DFT results

orthorhombic TaPd2 in Immm, -1.5% biaxial strain in the (100) plane / SCAN+rVV10 / electronic DOS in a window of about ±0.2 eV centered on the Fermi energy: 0.530 states/eV per atom / mean Fermi speed: 5.355 10⁵ m/s / strain energy per atom: 6.580 meV per atom / average in-plane normal stress (+ tensile, − compressive): -4.237 GPa
MnCoNiCd in F-43m / HSE06 hybrid DFT / min. optical phonon freq. at Γ (imag. as negative): 162.9 cm^-1
MgLaPt2Zn2 in P-3m1 / SevenNet-0 (machine-learned potential) / elastic modulus C44: 12.48 GPa / ν (Hill average): 0.418 / polycrystalline longitudinal sound velocity: 3.359 km/s / polycrystalline shear wave velocity: 1.263 km/s / Debye temperature derived from elastic moduli: 158.5 K
orthorhombic zinc aluminate (ZnAl2O4) in Cmcm / r2SCAN+D3(BJ)-ATM / average electron effective mass: 0.36 m₀
monoclinic tritin tetroxide (Sn3O4) in P2_1/c, +3.6% biaxial strain in the (100) plane, other dimensions held / rVV10 (remark: without LO-TO splitting) / maximum zone-center phonon frequency (no LO-TO splitting): 600 cm^-1; vs lab value: Sn3O4 (monoclinic, P21/c): highest zone-centre phonon 700 cm⁻¹ (film, 295 K, Raman)
Rb3AgI4 in Cmmm / PET-OMat-S (machine-learned potential) / mean atomic volume: 50 Å³ per atom
orthorhombic Lu4S3O4 in Amm2, on the lattice of Y4S3O4 / DFT (PBEsol) (remark: without LO-TO splitting) / maximum zone-center phonon frequency (no LO-TO splitting): 544 cm^-1
tetragonal Ba2Au in I4/mmm / WC / calculated bandgap energy: 0.0 eV